Computed values

| Formula | Space group | System | Functional | Remark | Result | expt. |
|---|---|---|---|---|---|---|
| triclinic Ge4 S3 Se1 | P-1 | - | DFT-r2SCAN | - | V/N 22.8 Å3/atom | - |
| orthorhombic Ge1 Ir1 | Pnma | (011) slab | DFT-r2SCAN | - | E$_{vac}$ − E$_F$ 4.74 eV | - |
| ZnBe2Te3 | Cc | - | TASK | - | calculated difference between the minimum direct gap and the fundamental gap with the TASK functional 0.37 eV | - |
| NdZnAsO | P4/nmm | - | r²SCAN+rVV10 | 4f levels left out | calculated electronic band gap 1.17 eV | band gap 1.9 eV (optical) |
| monoclinic R-116 | C2/m | (10-1) slab | r²SCAN+D4 | - | surface energy 0.07 J m⁻² | - |
| cubic Hg1 Pd1 Ti6 | Pm-3 | - | the RPA on formation and cohesion (on r²SCAN's orbitals) | from hcp Ti | formation energy in the random phase approximation -0.21 eV per atom | - |
| orthorhombic Fe1 Mo6 Ta5 | Immm | - | DFT-r2SCAN | - | calculated electronic band gap 0.00 eV | - |
| triclinic Cu1 F1 Nb1 O3 | P-1 | - | DFT-r2SCAN | - | formation energy per atom -2.29 eV per atom | - |
| tetragonal Si1 Te4 Zn2 | I-42m | - | derived from the RPA on the volume (on r²SCAN's orbitals) | - | RPA mass density 5.28 g/cm³ | - |
| tetragonal Hf4 Nb1 Sc1 Si4 | P4/m | - | DFT-r2SCAN | - | shear modulus of elasticity 101 GPa; modulus of elasticity in tension 248 GPa | - |
| rhombohedral thallium bismuth ditelluride | R-3m | - | r²SCAN+rVV10 | - | volumetric mass density 8.00 g/cm³; signed distance to the hull of all other phases (positive above) -36 meV/atom; cohesion energy 2.82 eV per atom | density 8.06 g/cm³ (rhombohedral, experimental density) |
| orthorhombic Se4 Zr3 | Cmmm | - | DFT-r2SCAN | - | shear modulus of elasticity 42 GPa; modulus of elasticity in tension 108 GPa | - |
| CdIn4Sb4S | R3m | (11-26) surface | DFT-r2SCAN | - | surface energy 0.53 J m⁻² | - |
| MnGaB | Cmcm | - | DFT-r2SCAN | - | V/N 10.9 Å3/atom | - |
| orthorhombic Al1 Fe1 Sc1 | Amm2 | - | DFT-r2SCAN | - | magnetic moment per atom 0.56 μB/atom | - |
| tetragonal Ba4 O1 P2 | I4/mmm | - | r²SCAN+rVV10 | - | magnetic moment per atom 0.00 μB/atom | - |
| orthorhombic F5 Pb2 Rb1 | Immm | (001) slab | r²SCAN+rVV10 | - | surface energy 0.30 J m⁻² | - |
| antiperovskite Y3TlC | Pm-3m | (310) surface | DFT-r2SCAN | - | E$_{vac}$ − E$_F$ 2.92 eV | - |
| Ti7Ni3 | P4/mmm | - | DFT-r2SCAN | - | magnetic moment per atom 0.00 μB/atom | - |
| RbInBr2 | R-3m | - | r²SCAN+rVV10 | - | V/N 37.8 Å3/atom | - |
| monoclinic O4 Y2 | C2/m | (11-1) slab | DFT-PBEsol | - | surface energy 0.92 J m⁻² | - |
| Ti2VPd | P4/mmm | - | DFT-r2SCAN | - | calculated electronic band gap 0.00 eV | - |
| Li2TlBi | Fm-3m | (111) surface | DFT-r2SCAN | - | VBM depth below vacuum 3.65 eV | - |
| CaMoO3 | Pnma | - | r²SCAN+U | - | volumetric mass density 5.10 g/cm³; signed distance to the hull of all other phases (positive above) 6 meV/atom | density 5.171 g/cm³ (perovskite type, X-ray cell volume) |
| triclinic Cr5 Li24 Mn7 O36 | P1 | - | r²SCAN+U | - | formation energy per atom -2.21 eV per atom | - |
| orthorhombic Ni$_3$Sb | - | - | DFT-PBEsol | - | magnetic moment per atom 0.00 μB/atom | - |
| monoclinic As1 Ca4 Cl5 | C2/m | (401) slab | DFT-r2SCAN | may be polar | surface energy 0.35 J m⁻² | - |
| calcite-type ScBO3 | R-3c | - | r²SCAN+rVV10 | - | shear modulus of elasticity 86.9 GPa; modulus of elasticity in tension 225 GPa | - |
| orthorhombic Al1 Ba1 H6 Na1 | Pnma | - | DFT-r2SCAN | - | magnetic moment per atom 0.00 μB/atom | - |
| monoclinic Ba1 S1 Se2 | P2$_1$ | - | DFT-HSE06 | - | calculated electronic band gap 2.08 eV | - |
| orthorhombic Cu3 Ir1 | Pnma | (100) slab | DFT-r2SCAN | - | surface energy 2.04 J m⁻² | - |
| orthorhombic B4 Hf1 Nb2 | Immm | - | DFT-r2SCAN | - | incompressibility 268 GPa | - |